* Rb₄CaCd₃Cl₁₂ (rubidium calcium cadmium chloride) [Im-3m]: LDA (remark: doubtful: the cell and its end members may not have kept one structure) mixing energy relative to RbCaCl₃ and RbCdCl₃ in the Pm-3m structure -0.153 meV/atom
* ordered In₀.₅Ga₀.₅Se [Cm], ultrathin sheet, layer count 1: r²SCAN+D3(BJ) theoretical electronic band gap 2.11 eV
* ordered Sn₀.₂₅Ge₀.₂₅Si₀.₅O₂ [Pm]: PBE+D3(BJ) average electron effective mass 0.33 m0
* CuAu-ordered InGaSb2 [P-4m2]: MACE-MPA-0 (machine-learned potential) highest phonon frequency at q = 0 for the cell used in the calculation 191.6 cm^-1, mixing energy relative to InSb and GaSb in the F-43m structure 6.691 meV/atom
* TaWS₂Se₂ [P3m1], neutral tungsten vacancy defect (Vac_W), 24-site supercell: vdW-DF-C09 density of states within about 0.4 eV of the Fermi energy 0.641 states/eV per atom
* rock-salt ScSe [Fm-3m], (001) surface, 8.1 Å film: PBEsol workfunction 3.04 eV
* Heusler ZrCo₂Sn, (110)-oriented surface, 4.4-Å-thick slab: PBEsol theoretical electronic band gap 0.00 eV
* arsenic(III) selenide [R-3m], ultrathin sheet, layer count 1: PBE+D3(BJ) mean nearest-neighbour (NN) spacing 2.654 Å, height difference Δz between the highest and lowest atoms 6.450 Å, unit-cell edge length a 3.753 Å
* NiPt intermetallic [P-6m2], (11-20)-oriented surface, 5.4-Å-thick slab: r2SCAN density of states within about 0.2 eV of the Fermi energy 0.892 states/eV per atom, spin polarization ratio near the Fermi energy -57.01 %, largest local magnetic moment (spin contribution) 1.065 Bohr magnetons
* In5P3Sb2 [R3m], (11-20) surface, 4.3 Å film: r2SCAN E_surf 0.42 J m⁻²
* Y₃TiCd₅Si₆ (yttrium titanium cadmium silicide) [P31m]: PET-OMat-S (machine-learned potential) ΔHf -0.26 eV atom⁻¹
* PtNi₅ intermetallic [C2/m], (100)-oriented surface, 18.4-Å-thick slab: SevenNet-l3i5 (machine-learned potential) E_surf 2.20 J m⁻²
* ordered Al₀.₁₂₅In₀.₁₂₅Ga₀.₇₅Sb [F-43m]: r2SCAN hole effective mass (harmonic mean over directions) 0.064 m0, mixing energy relative to AlGa₃Sb₄ and InGa₃Sb₄ in the P-43m structure 2.463 meV/atom
* WMo2S6 [Cm], sheet, 1 layer: PBE average electron effective mass 0.42 m0
* hexagonal-diamond Ge [P63/mmc]: rSCAN (remark: doubtful: so small a gap may close between the k-points) theoretical electronic band gap 0.06 eV
* TiMo₃CN [Imm2], (100)-oriented surface, 8.5-Å-thick slab: PBE mean nearest-neighbour (NN) spacing 2.059 Å, film thickness (nucleus to nucleus) 6.671 Å, closest atom–atom distance 1.989 Å
* cesium silver indium chloride double perovskite [Fm-3m]: PET-OMAD-S (machine-learned potential) mean atomic volume 28.0 Å^3/atom [expt.: volume 28.68 Å³/atom (213 K, diffraction)]
* cuprostibite (dicopper antimonide): PBE unit-cell edge length a 4.032 Å, c-axis lattice parameter 6.144 Å, density 8.272 g cm⁻³, mean nearest-neighbour (NN) spacing 2.616 Å, closest atom–atom distance 2.589 Å [expt.: a = 3.99, c = 6.09 Å (Cu2Sb type), density 8.42 g/cm³ (cuprostibite, calculated from cell, natural mineral, X-ray)]
* hP12-tungsten diboride [P6₃/mmc]: rev-vdW-DF2 density of states within about 0.4 eV of the Fermi energy 0.284 states/eV per atom
* TaWO4 [Cmmm]: PBEsol mean atomic volume 11.4 Å^3/atom
* corundum-type gallia, (0001)-oriented surface, 9.1-Å-thick slab: PBE E_surf 0.89 J m⁻²
* ordered LiZnP₀.₅As₀.₅ [R3m]: PET-OMat-S (machine-learned potential) G_VRH 49.81 GPa, Hill Young's modulus EH 116.6 GPa, elastic constant C11 125.9 GPa, elastic constant C12 26.08 GPa, elastic constant C13 23.53 GPa, elastic constant C33 132.8 GPa
* lithium indium sulfide, (11-20)-oriented slab, thickness ≈ 8 Å, indices referred to the ordered cell, O substituted for the outermost S: HSE06@PBE ionization potential (IP) 6.50 eV
* ordered Ge₀.₅Si₂.₅N₄ [R-3m], carbon replacing nitrogen (C_N) (next to 4 Si), 6.25% C doping: PBE (remark: doubtful) total magnetization of the cell 0.120 Bohr magnetons, largest local magnetic moment (spin contribution) 0.024 Bohr magnetons
* Co₂NiAgAl₄ intermetallic [Pmmm]: PBEsol density of states within about 0.4 eV of the Fermi energy 0.471 states/eV per atom, spin polarization ratio near the Fermi energy -1.64 %, largest local magnetic moment (spin contribution) 0.497 Bohr magnetons
* ordered Hf₀.₄Zr₀.₆N [R-3m]: PBEsol unit-cell edge length a 3.202 Å, c-axis lattice parameter 39.30 Å
* CuAgIn₂S₄ (copper silver indium sulfide) [P-4m2], neutral silver vacancy defect (Vac_Ag), 32-atom host supercell, chemical potentials taken from the elemental phases: LDA (remark: doubtful: it includes the strain energy of another functional's geometry) formation enthalpy 0.80 eV
* RuZnB₄ (ruthenium zinc boride) [Pmm2]: PBE ΔHf 0.19 eV atom⁻¹
* PtNiAl₂ intermetallic [I4/mmm], (100)-oriented surface, 10.4-Å-thick slab: LDA theoretical electronic band gap 0.00 eV
* Pb4SSe3 [P4/mmm], (110) surface, 12.1 Å film: PBEsol E_surf 0.23 J m⁻²
* ordered CdTe₀.₂₅Se₀.₇₅ [P6₃mc]: bond-order (force field) mixing energy relative to CdTe and CdSe in the P63mc structure 1.993 meV/atom
* ordered Ga₀.₂₅Al₀.₇₅N [P-43m], neutral hydrogen at an interstitial site (Hᵢ), 32-site supercell: r²SCAN+rVV10 (remark: doubtful) total magnetization of the cell 0.185 Bohr magnetons, largest local magnetic moment (spin contribution) 0.008 Bohr magnetons